Simulation summary

- spinel LiCrGeO4 in Imma: r²SCAN+U largest spin moment within a sphere 2.44 μB, mean spin splitting in the top 1 eV of filled states 0.022 eV, mean spin splitting in the bottom 1 eV of empty states 0.13 eV, best other order less best altermagnet -0.1 meV per magnetic atom
- C14H15N3O3 in P-1: r²SCAN + SOC valence spin splitting 0.00 meV, valence spin splitting coefficient α 0.00 eV Å, conduction spin splitting 0.00 meV, conduction spin splitting coefficient α 0.00 eV Å
- SmFe4Al8 in I4/mmm: r2SCAN mean Bader basin volume (Sm) 17.7 Å³, mean Bader basin volume (Fe) 19.6 Å³, mean Bader basin volume (Al) 12.0 Å³
- Be4WO7 in F-43m: r2SCAN electrons per atom (filled shells, W 5d) 3.0, band centre from the valence band top (filled shells, W 5d) -4.63 eV, electrons per atom (filled shells, O 2p) 4.9, band centre from the valence band top (filled shells, O 2p) -2.93 eV
- AgCrSe2 in R-3m: r2SCAN energy above hull 11 meV/atom, cohesive energy 3.42 eV/atom, density 5.78 g/cm³
- Ir6In5B2 in P-62m: r2SCAN states at Fermi level with spin-orbit coupling 0.58 per eV per atom
- Y4Ir3Ga16 in P4/mmm: r2SCAN electrons per atom (filled shells, Ga 4p) 2.0, band centre from the Fermi level (filled shells, Ga 4p) -3.61 eV
- phenacite-type Li2WO4: r2SCAN electron mass (in the ab plane) 36 m_e, electron mass (along c) 19 m_e
- HfZrBiSb in P-3m1: r²SCAN+rVV10 nearest neighbours (Hf–Sb) 2.84 Å, nearest neighbours (Zr–Sb) 2.85 Å, nearest neighbours (Hf–Bi) 3.00 Å
- C16H12CoN2O4 in Cc: r²SCAN+rVV10 electron density of states mass 1.3 m_e, effective density of conduction states at 300 K 3.6e+19 per cm³, distance to the next conduction band of its spin 0.28 eV, distance to the conduction bottom of the other spin 0.34 eV, hole mass 6.9 m_e, hole density of states mass 4.7 m_e
- C7H12O2 in P2_1: r²SCAN+rVV10 elastic constant (C11) 22.1 GPa, elastic constant (C12) 7.8 GPa, elastic constant (C13) 5.1 GPa, elastic constant (C22) 15.7 GPa, elastic constant (C23) 6.8 GPa, elastic constant (C33) 29.2 GPa
- Nb2Mn3Ir in C2/m: r2SCAN formation energy -0.27 eV per atom
- KFe(SO4)F in C2/c: r²SCAN+U volume 13.8 Å³ per atom; vs experimental value: KFe(SO4)F (Pna21): volume 14.60 Å³/atom (295 K, diffraction)
- NbFe4Au in F-43m: r2SCAN unscreened plasma energy of free electrons 3.47 eV, plasmonic quality −ε1/ε2 at 633 nm 0.00, sunlight absorbed by an opaque piece 39 %, daylight through a 10 nm film 18 %, mean interband ε2 from 800 to 2500 nm 52
- Cu3Ga3SiSe8 in P-4: r2SCAN electron mass (in the ab plane) 0.15 m_e, electron mass (along c) 0.19 m_e
- MgFeTi4O10 in Amm2: HSE06 sizes of the largest moments within atomic spheres (Fe) 3.41 μB